formula; space group; theory; remark; result; measured
MoTeS/WSTe heterobilayer; -; HSE06 with r2SCAN's spin-orbit shift; unreliable, as it has next to no gap; "calculated band gap of WSTe 1.65 eV; calculated band gap of MoTeS 1.49 eV"; -
CaO (100) [Fm-3m]/AlGa3N4 (010) [Cm] [wurtzite (11-20)]; -; r2SCAN+rVV10 with HSE06 band edges; -; "valence band offset (CaO relative to AlGa3N4) -0.532 eV; conduction band offset (CaO relative to AlGa3N4) 1.05 eV"; -
Rh (110) [Fm-3m] covered by TaRu (101) [P4/mmm]; -; r2SCAN+rVV10; -; "work of separation 5.32 J m-2; shortest film–substrate distance 2.41 angstrom; junction contact potential 0.0553 eV"; -
AgInS2 (110) [I-42d]/ThNiSn (110) [F-43m]; -; r2SCAN+rVV10 with HSE06 band edges; -; "valence band offset (AgInS2 relative to ThNiSn) -0.956 eV; conduction band offset (AgInS2 relative to ThNiSn) 0.265 eV"; -
ZnCdTe (Zn content 62.5%)/Hg0.25Zn0.5Cd0.25Te heterostructure, strained to Zn0.75Cd0.25Te (001); -; HSE06+SOC; -; "conduction band offset (Hg0.25Zn0.5Cd0.25Te relative to Zn0.625Cd0.375Te) -0.411 eV; valence band offset (Zn0.625Cd0.375Te relative to Hg0.25Zn0.5Cd0.25Te) -0.153 eV; calculated band gap of Zn0.625Cd0.375Te 1.62 eV; calculated band gap of Hg0.25Zn0.5Cd0.25Te 1.06 eV"; -
BaNiO3 (10-10) [P63/mmc] covered by Sr3V2O8 (0001) [R-3m]; -; r2SCAN+rVV10; -; "work of separation 1.14 J m-2; shortest film–substrate distance 2.55 angstrom; dipole potential step across the interface 0.154 eV"; -
cubic perovskite SrCoO3; Pm-3m; r2SCAN meta-GGA; -; net magnetic moment μ 0.60 μB/atom; saturation moment per atom 0.5 μB (cubic perovskite)
CaMg2Bi2 (10-11) [P-3m1] covered by NaMgF3 (001) [Pnma]; -; r2SCAN+rVV10; -; "work of separation 0.586 J m-2; shortest film–substrate distance 1.96 angstrom; dipole potential step across the interface -1.04 eV"; -
Fm-3m Th(111) on P63/mmc Ru(0001), fit 2; -; r2SCAN+rVV10; -; "work of separation 4.26 J m-2; shortest film–substrate distance 2.60 angstrom; junction contact potential -1.56 eV"; -
SrMg2Sb2 (0001) [P-3m1]/CuAlO2 (01-12) [R-3m]; -; r2SCAN+rVV10 with HSE06 band edges; -; "valence band offset (SrMg2Sb2 relative to CuAlO2) 1.87 eV; conduction band offset (SrMg2Sb2 relative to CuAlO2) -0.329 eV"; -
ZnAs (100) [Pbca] covered by Au (111) [Fm-3m]; -; r2SCAN+rVV10; this method failed a lab check: work of separation; work of separation 1.26 J m-2; -
ThSi2 (thorium silicide); P6/mmm, No. 191; r2SCAN meta-GGA; -; "shear modulus 51 GPa; Young's modulus (Y) 133 GPa"; -